## orthorhombic tridymite (SiO2) (space group C2221), +2% biaxial strain in the (001) plane
DFT (PBEsol) results
calculated lowest direct band-gap energy E_dir: 5.388 eV
experimental value: unstrained SiO2 (P42/mnm): optical gap 8.75 eV (single crystal, 290 K, optical absorption threshold)

## Ge₂CO₆ (space group No. 5), under +1.5% shear between [010] and [100]
DFT (PBEsol) results
calculated Eg: 3.66 eV

## GaLu₃O₆ (space group No. 146)
SevenNet-l3i5 (machine-learned potential) results
G_VRH: 65.38 GPa
Young's modulus (Voigt–Reuss–Hill average): 172.1 GPa
c11: 279.1 GPa
c12: 140.4 GPa
c13: 100.5 GPa
c33: 199.4 GPa

## Cs₂CuCl₄ (space group No. 139)
DFT (PBEsol) results
remark: doubtful
lattice constant c: 16.30 Å

## NiO (space group No. 225), (110)-plane biaxial strain: +0.8%
MACE-MPA-0 (machine-learned potential) results
remark: not the ground state
energy relative to the unstrained structure: 1.523 meV atom⁻¹
direction-averaged in-plane stress σip (positive for tension): 3.183 GPa

## HgZnSeTe (space group R3m), -3% biaxial strain in the (10-10) plane
Stillinger-Weber (force field) results
lowest optical phonon frequency at Γ (imaginary shown as negative): 56.18 1/cm

## Tl₂Ge₂Cl₃Br₃ (space group No. 115), at 0.5 gigapascals
HSE06@PBE results
calculated lowest direct band-gap energy E_dir: 0.579 eV

## HfS2, sheet, +2% uniaxial strain along a shortest lattice vector
DFT (PBEsol) results
average nearest-neighbor distance: 2.522 Å
z_max − z_min of the atomic positions: 2.862 Å
distance from hafnium to the closest atom in its first coordination shell: 2.522 Å
longest Hf–X distance (X = first-shell neighbor): 2.539 Å
resulting in-plane strain in the transverse direction: -0.379 %

## HgMg₂SeTe₂ (space group No. 156), (0001)-plane biaxial strain: -1.2%
PET-OMAD-S+D3(BJ) (machine-learned potential) results
remark: without LO-TO splitting
maximum zone-center phonon frequency (no LO-TO splitting): 302 1/cm

## Si₂CGe (space group No. 25)
DFT (PBE) results
DOS near EF (about ±0.2 eV): 0.129 states/eV per atom

## ScTaInC (space group P-6m2), P-6m2 order with 0% unlike pairs
PET-MAD-S 1.6 (machine-learned potential) results
E_f: -0.58 eV/atom

## NaSbO3 (space group P4/mbm)
MACE-MPA-0 (machine-learned potential) results
remark: without LO-TO splitting
maximum zone-center phonon frequency (no LO-TO splitting): 749 1/cm

## HfW (space group No. 166)
DFT (PBEsol) results
calculated Eg: 0.00 eV

## Ta₂O₅ (space group No. 8), under +0.75% shear between [001] and [010]
DFT-LDA results
effective mass of electrons: 2.45 m_0

## ordered Cd₀.₅Hg₀.₅Te (space group No. 156), (0001)-plane biaxial strain: -2%
HSE06 hybrid DFT results
calculated lowest direct band-gap energy E_dir: 0.421 eV

## YHg (space group No. 221), (001)-plane biaxial strain: -1%
PET-OMat-S (machine-learned potential) results
energy relative to the unstrained structure: 1.200 meV atom⁻¹
direction-averaged in-plane stress σip (positive for tension): -0.738 GPa

## bct Sn (space group No. 139)
DFT (PBEsol) results
remark: doubtful
volume: 26.4 Å^3/atom
experimental value: volume 29.51 Å³/atom (diffraction)

## PbTiCSn (space group No. 25), at 3 gigapascals
DFT-LDA results
remark: doubtful
Fermi velocity averaged over the Fermi surface: 4.115 10⁵ m/s

## Rb4PCl (space group P-6m2), at 2 GPa
LDA (VWN) results
calculated Eg: 0.24 eV

## Cd4HgSe5 (space group Cm)
vdW-DF-C09 results
volume: 28.0 Å^3/atom

## baddeleyite TiO₂, at 16 gigapascals
DFT (PBEsol) results
cell parameter a: 4.625 Å
cell parameter along the b axis: 4.838 Å
lattice constant c: 4.795 Å
calculated density: 5.006 g/cc
average nearest-neighbor distance: 1.910 Å
distance from titanium to the closest atom in its first coordination shell: 1.881 Å
experimental value: TiO2 (akaogiite, P21/c) at ambient pressure: density 4.72 g/cm³

## MgLa₂TiO₆ (space group No. 123)
DFT (PBEsol) results
volume: 11.8 Å^3/atom
experimental value: MgLa2TiO6 (P21/c): volume 12.10 Å³/atom (diffraction)

## cubic perovskite CsCdBr₃ (space group No. 221)
DFT (PBEsol) results
volume: 32.9 Å^3/atom
experimental value: volume 30.28 Å³/atom (diffraction)

## Pt₄GeV (space group No. 187), (0001)-plane biaxial strain: -1.2%
AM05 results
magnetic moment per atom: 0.17 μB/atom